In experiments on Te (P3121) at ambient pressure, the volume is 34.00 Å³/atom (diffraction). At the PBEsol level, Te in C2/m (at 1 gigapascals) shows a mean atomic volume of 30.4 A^3/atom.